Simulation summary

ZnGeSi2N4 (I-4) by DFT-PBEsol => volume per atom 11.2 Å³ per atom
yttrium rhodium carbide (YRh3C) (Pm-3m), -1.5% [111] uniaxial strain by DFT (LDA) => volume per atom 13.7 Å³ per atom
Sc2AgSiN4 (P-6m2) by DFT-PBEsol => volume per atom 12.2 Å³ per atom
rock-salt SrS (Fm-3m) by DFT (LDA) => volume per atom 25.8 Å³ per atom; vs experiment: volume = 27.27 Å³/atom (diffraction)
intermetallic MnCo6Pt (P4/mmm), +1% [110] uniaxial strain by DFT-PBEsol (remark: doubtful) => volume per atom 11.0 Å³ per atom
hafnium titanium carbide (HfTiC) (R3m), biaxially strained by +1.5% in the (10-10) plane by DFT-PBEsol => volume per atom 14.7 Å³ per atom
CoFe (R-3m) by EAM (force field) => volume per atom 11.3 Å³ per atom; vs experiment: CoFe (Pm-3m): volume = 11.66 Å³/atom (diffraction)
zinc-blende CdTe (F-43m) by Stillinger-Weber (force field) => volume per atom 34.0 Å³ per atom; vs experiment: volume = 34.01 Å³/atom (diffraction)
lead zirconium niobium oxide (Pb3ZrNb2O9) (P4/mmm) by DFT-PBEsol => volume per atom 13.5 Å³ per atom
cobalt nickel oxide (CoNiO2) (P2/m), biaxially strained by +1.6% in the (100) plane by PET-OMat-S (machine-learned potential) => volume per atom 9.8 Å³ per atom
Sn3GeSi2 (P3m1), biaxially strained by +0.5% in the (10-10) plane by SevenNet-l3i5 (machine-learned potential) => volume per atom 28.5 Å³ per atom
Li2Si (R-3m), -3% uniaxial strain along [0001] by MACE-MPA-0 (machine-learned potential) => volume per atom 16.7 Å³ per atom
manganese iron selenide (MnFe5Se6) (P-3m1), biaxially strained by +2.4% in the (0001) plane by MACE-MPA-0 (machine-learned potential) => volume per atom 16.8 Å³ per atom
Sn5Ge4Si (Cm) by DFT (LDA) => volume per atom 26.8 Å³ per atom
Ni3Cu4 (I4/mmm), at 4 GPa by DFT-PBEsol => volume per atom 10.7 Å³ per atom
NbRe3 (P2/m) by PET-OMAD-S (machine-learned potential) => volume per atom 15.3 Å³ per atom
ordered Hf0.5Ti0.5O2 (P2_1/m), biaxially strained by -2.4% in the (010) plane by DFT-PBE => volume per atom 11.5 Å³ per atom
ordered Si0.5Ge0.5 (R-3m), biaxially strained by -1% in the (11-20) plane by DFT-PBEsol => volume per atom 20.9 Å³ per atom
indium gold antimonide (In2AuSb) (F-43m) by MACE-MPA-0 (machine-learned potential) => volume per atom 25.1 Å³ per atom
SbB7N8 (Cm) by PBE+D3(BJ) => volume per atom 11.4 Å³ per atom
ordered Hf0.75Zr0.25O2 (P-42m), biaxially strained by +1% in the (001) plane by DFT-PBEsol => volume per atom 11.0 Å³ per atom
ordered Mg0.5Zn0.5O (Pm), biaxially strained by +2% in the (010) plane by PET-OMat-S (machine-learned potential) => volume per atom 12.6 Å³ per atom
8H-zinc sulfide (P6_3mc) by DFT-r2SCAN => volume per atom 19.5 Å³ per atom; vs experiment: volume = 19.71 Å³/atom (8-layer polytype, diffraction)
HgMg2SeTe2 (P3m1), +2.4% biaxial strain in the (0001) plane by DFT-PBEsol => volume per atom 32.1 Å³ per atom